LDA gives Ga substituting for Ge (site 6 of 6) in Ge11C (space group C2) (1 in 22) (remark: doubtful: it includes the strain energy of another functional's geometry) a substitution energy of -0.03 eV. HSE06 gives a (010)-oriented surface of AlAu$_{2}$ (space group No. 36) (4.4 Å slab) a theoretical band gap of 0.00 eV. In the lab, bulk AlAu2 (phase not stated) shows a band gap of 0 eV (metallic, no gap). rev-vdW-DF2 gives Si2Te3 (space group P-31m) a formation energy of 0.02 eV per atom. Experiment gives Si2Te3 (P-31c) a formation enthalpy of -18.3 kcal/mol (mass spectrometry of vapour). BEEF-vdW gives As$_{4}$Ca$_{2}$MnPd$_{3}$ (space group No. 115) a density of states within about 0.4 eV of the Fermi level of 0.404 states/eV per atom, a spin polarisation near the Fermi level of 3.86 % and a largest spin moment on one atom of 3.649 μB. HSE06+D3(BJ) gives HfS$_{4}$Se$_{2}$Zr$_{2}$ (space group No. 156) a theoretical widest gap near the Fermi level of 1.260 eV and a theoretical gap between filled and empty levels of 1.260 eV. optB88-vdW gives the V$_{\mathrm{Pd}}^{0}$ defect (site 2 of 4) in Nb$_{2}$Pd$_{9}$Y (space group No. 123) (24-atom cell, chemical potentials of the pure elements) (remark: doubtful: it includes the strain energy of another functional's geometry) a formation energy of 1.86 eV. PET-MAD-S 1.6 (machine-learned potential) gives a (100)-oriented surface of Ca$_{2}$GaPd$_{2}$ (space group No. 15) (19.1 Å slab) a surface energy of 0.93 J/m². vdW-DF3-opt2 predicts that the (100) surface of PdIn2 (space group Fddd) (8.2 Å film) (remark: doubtful: it includes the strain energy of another functional's geometry) has a surface energy of 0.88 J/m². PBEsol gives Ga$_{2}$In$_{3}$PSb$_{4}$ (space group No. 44) a density of states within about 0.4 eV of the Fermi level of 0.070 states/eV per atom. r2SCAN gives a neutral As vacancy in Sr5BiAs2 (space group I4/mcm) (32-atom cell) a mean outward shift of the defect site's first shell of neighbours of 0.078 Å and a largest shift of a host atom of 0.113 Å. HSE06 predicts that AcBrO (space group No. 129) has a volume of 23.5 Å³ per atom. Experimentally, AcBrO (P4/nmm) has a volume of 22.62 Å³/atom (diffraction). GAM gives Cu substituting for Ni (site 2 of 2) in TiCoNi6 (space group P4/mmm) (1 in 24) a density of states within about 0.4 eV of the Fermi level of 1.044 states/eV per atom, a spin polarisation near the Fermi level of -70.51 %, a net spin moment of the cell of 15.19 μB and a largest spin moment on one atom of 2.094 μB. r2SCAN predicts that the Cd$_{\mathrm{In}}$ defect (site 1 of 2) in AuIn$_{3}$Mg$_{12}$ (space group No. 123) (on 1 of 6 sublattice sites) has a substitution energy of 0.25 eV. SG4 gives a (11$\bar{2}$0)-oriented slab of AuNiSbSn (film thickness ~10 Å, plane indexed on the ordered lattice) a work function of 4.44 eV. HSE06 gives a (110)-oriented surface of AgPd$_{2}$Sn (space group No. 225) (4.5 Å slab) (remark: doubtful: it includes the strain energy of another functional's geometry) a surface energy of 0.91 J/m². r2SCAN predicts that MgYZn$_{4}$ (space group No. 191) has a density of states within about 0.4 eV of the Fermi level of 0.450 states/eV per atom.